DFT results

SrSbS2F in No. 11
functional: r²SCAN+rVV10
E_f: -1.99 eV atom⁻¹

Sr3HfBi5 in No. 193
functional: r²SCAN+rVV10
atomic volume: 31.6 Å^3/atom

simple cubic Bi in No. 221
functional: r²SCAN
E_f: 0.07 eV atom⁻¹

YIn2 in No. 74
functional: r²SCAN
fully quasi-harmonic mean linear thermal expansivity at T = 300 K computed with r2SCAN: 16.7 ×10⁻⁶ K⁻¹
percentage of the positive CTE contribution offset by negative-Grüneisen modes at 300 K (r2SCAN): 0.0 %

Ti7C3O5 in No. 156
functional: r²SCAN+rVV10
E_f: -2.21 eV atom⁻¹

TlSbS2 in No. 14
functional: r²SCAN+rVV10
hole effective mass in the heaviest direction: 1.32 m_0
splitting between the top two valence bands at the VBM: 0.33 eV
minimum interband spacing to the next-higher band over near-edge electron states: 0.00 eV
smallest energy separation to the next band among states near the valence band maximum: 0.26 eV
maximum electron or hole effective mass over all directions: 1.32 m_0

Ca2SbO3(OH)3 in No. 185
functional: r²SCAN
E_f: -2.02 eV atom⁻¹

K2RuSnH6 in No. 225
functional: HSE
atomic volume: 12.8 Å^3/atom

Li3LuF6 in No. 146, gap: HSE06, wavelength: 589, thickness: 500
functional: an independent-particle absorption spectrum (r²SCAN+rVV10, shifted to HSE06's gap)
calculated absorption onset relative to the band gap: 0.08 eV
polarization anisotropy of the absorption onset: 0.03 eV
α at λ = 589 nm: 0.00 per μm
theoretical maximum solar cell efficiency for a film 500 nm thick: 0.0 %
refractive index n (λ = 589 nm): 1.46
optical birefringence at 589 nm: 0.010

LiGeI3 in No. 1
functional: r²SCAN+rVV10
net magnetization: 0.00 μB/atom

Ba2Cd3P in No. 164
functional: r²SCAN
net magnetization: 0.00 μB/atom

NaAcPo2 in No. 164
functional: HSE
calculated band-gap energy: 2.04 eV

KLiSe in P4/nmm
functional: r²SCAN
calculated density: 2.84 g/cm3
energy above the convex hull of competing phases: -48 meV per atom
cohesive energy per atom: 3.06 eV atom⁻¹

CaThGa4 in No. 191
functional: GGA-PBEsol
calculated density: 6.97 g/cm3
density of states at the Fermi level: 0.35 per eV per atom

KSrTa2O6 in No. 123
functional: r²SCAN+rVV10
atomic volume: 12.8 Å^3/atom

Bi2ThO5 in No. 12
functional: HSE
calculated E_g^dir: 3.67 eV

BaAu5 in No. 191
functional: r²SCAN+rVV10
calculated density: 14.26 g/cm3
energy above the convex hull of competing phases: -39 meV per atom
cohesive energy per atom: 4.01 eV atom⁻¹
density of states at the Fermi level: 0.48 per eV per atom

Na4Al3Si3O12I in No. 218
functional: r²SCAN
atomic volume: 15.9 Å^3/atom
experiment: volume = 16.02 Å³/atom (293 K, diffraction)

Cs2Te2O5 in Imm2
functional: r²SCAN
calculated density: 4.94 g/cm3
energy above the convex hull of competing phases: 26 meV per atom
cohesive energy per atom: 3.67 eV atom⁻¹

TiSiTe in P4/nmm
functional: rev-vdW-DF2
atomic volume: 19.8 Å^3/atom

ScZr2N3 in I4/mmm
functional: phonons alone in PBEsol, at 300 K
electron mean free path at 300 K: 8.6 nm

TlNb3S6 in No. 189
functional: r²SCAN
energy width ΔE of the transparent range above the lowest plasmon resonance: 1.13 eV
width of the spectral range with hyperbolic behavior: 0.60 eV
chroma C*: 8
L* colour parameter: 62
color coordinate a*: -4
b*: -7

SiPCl in No. 31
functional: r²SCAN+D4
net magnetization: 0.00 μB/atom

Zn2(TeO3)Cl2 in No. 56
functional: r²SCAN+D4
remark: without LO-TO splitting
highest Γ-point phonon frequency: 798 cm^-1

HfTiRe in I4mm
functional: r²SCAN
calculated density: 12.92 g/cm3
energy above the convex hull of competing phases: 104 meV per atom
cohesive energy per atom: 6.47 eV atom⁻¹
density of states at the Fermi level: 0.53 per eV per atom

TiGe2O6 in P42/mnm
functional: HSE
calculated E_g^dir: 3.27 eV

Na2TiMoO6 in No. 148
functional: HSE
E_f: -2.35 eV atom⁻¹

CdInGaTe4 in No. 82
functional: r²SCAN+rVV10
calculated density: 5.75 g/cm3
energy above the convex hull of competing phases: 10 meV per atom
cohesive energy per atom: 2.88 eV atom⁻¹

SrFeAsH in No. 129
functional: r²SCAN, averaged at 300 K
mean hole effective mass m_h*: 0.91 m_0

Mo3RuP2 in No. 26
functional: r²SCAN
calculated density: 8.90 g/cm3
cohesive energy per atom: 5.38 eV atom⁻¹
density of states at the Fermi level: 0.459 per eV per atom

MoCrB in No. 69
functional: GGA-PBEsol
atomic volume: 10.7 Å^3/atom

CaLuNi in Pmmn
functional: r²SCAN
width of the spectral range with hyperbolic behavior: 0.00 eV
chroma C*: 8
L* colour parameter: 81
color coordinate a*: 0.00
b*: 8
minimum plasma energy over polarizations: 2.40 eV